Simulation summary

When PdCuGa2 in P4/mmm is calculated with hybrid DFT (HSE06), the DOS within ~0.2 eV of E<sub>F</sub> is 0.227 states/eV per atom and the Fermi-surface average of v<sub>F</sub> is 10.99 10⁵ m/s.

When MgLa2HfO6 in R-3 is calculated with hybrid DFT (HSE06) (remark: doubtful: two programs disagree under PBEsol), the CBM effective mass is 1.51 mₑ.

We ran SevenNet-l3i5 (machine-learned potential) on NbW<sub>2</sub>Ge<sub>2</sub> in P4/mbm, #127 and found that its K<sub>0</sub> is 211 GPa.

We ran EAM (force field) on Cu7Ag in Fm-3m (remark: without LO-TO splitting) and found that its highest optical phonon frequency at Γ is 263 cm^-1.

We ran PET-MAD-S 1.6 (machine-learned potential) on GaAl<sub>4</sub>N<sub>4</sub>As in I-4m2, #119 and found that its wavenumber of the lowest-lying optical phonon at the Brillouin zone centre (negative if imaginary) is 107.1 cm^-1.

When GaInSc<sub>2</sub>O<sub>6</sub> in R3, #146 is calculated with DFT (r2SCAN), the CBM effective mass is 0.43 mₑ.

When Nb4W2Mo3 in P-3m1 is calculated with DFT-PBEsol, the formation energy from the elements is -0.09 eV atom⁻¹.

When VBaO<sub>2</sub>H in P4/mmm, #123 is calculated with AM05, the DOS within ~0.2 eV of E<sub>F</sub> is 0.382 states/eV per atom, the spin polarisation near the Fermi level is 60.43 %, the shear modulus (VRH average) is 84.60 GPa, the modulus of elasticity (Hill average) is 206.8 GPa, the elastic modulus C<sub>11</sub> is 265.8 GPa and the elastic modulus C<sub>12</sub> is 96.90 GPa.

We ran HSE06+D3 on C<sub>8</sub>H<sub>4</sub>N<sub>2</sub> in P2<sub>1</sub>/c, #14 (pressure: 1.5 GPa) and found that its lattice parameter a is 3.717 Å, its lattice constant b is 6.967 Å, its c is 11.36 Å, its volumetric mass density is 1.473 g/cm3, its average nearest-neighbour interatomic distance is 1.146 Å and its shortest H nearest-neighbour distance is 1.079 Å. Experimentally, C8H4N2 (P21/c) has a = 3.868, b = 7.08, c = 12.127 Å (single crystal, 293 K, single-crystal diffraction, on the paper's own axes).

We ran DFT (r2SCAN) on AlWBa<sub>2</sub>O<sub>6</sub> in Fm-3m, #225 and found that its lattice parameter a is 7.931 Å, its volumetric mass density is 7.741 g/cm3 and its average nearest-neighbour interatomic distance is 2.136 Å.

When C<sub>22</sub>H<sub>19</sub>NOSe in P1, #1 is calculated with MACE-MPA-0+D3(BJ) (machine-learned potential), the V/N is 10.8 Å3/atom. As measured, it has a volume of 10.32 Å³/atom (100 K, diffraction).

When Zr<sub>3</sub>HfS<sub>6</sub>Se<sub>2</sub> in P3m1, #156 is calculated with optB88-vdW (remark: doubtful: the gap is so narrow that the bands may be inverted), the CBM effective mass is 0.74 mₑ.

We ran DFT (r2SCAN) on GaIn<sub>7</sub>P<sub>2</sub>As<sub>6</sub> in Pmm2, #25 and found that its maximum distance from As to its first-shell neighbors is 2.661 Å.

When TiMgO<sub>3</sub> in R32, #155 (R32 chemical order, 75% hetero-pairs) is calculated with SCAN+rVV10 (remark: doubtful: it includes the strain energy of another functional's geometry), the energy per atom referenced to the R-3-ordered phase with 25% unlike pairs is 50.91 meV/atom.

When Cr6InP in Pm-3 is calculated with SevenNet-l3i5 (machine-learned potential), the formation energy from the elements is -0.08 eV atom⁻¹.

When RuMn<sub>4</sub>Nb<sub>5</sub> in P4/mmm, #123 is calculated with DFT (r2SCAN), the V/N is 14.5 Å3/atom.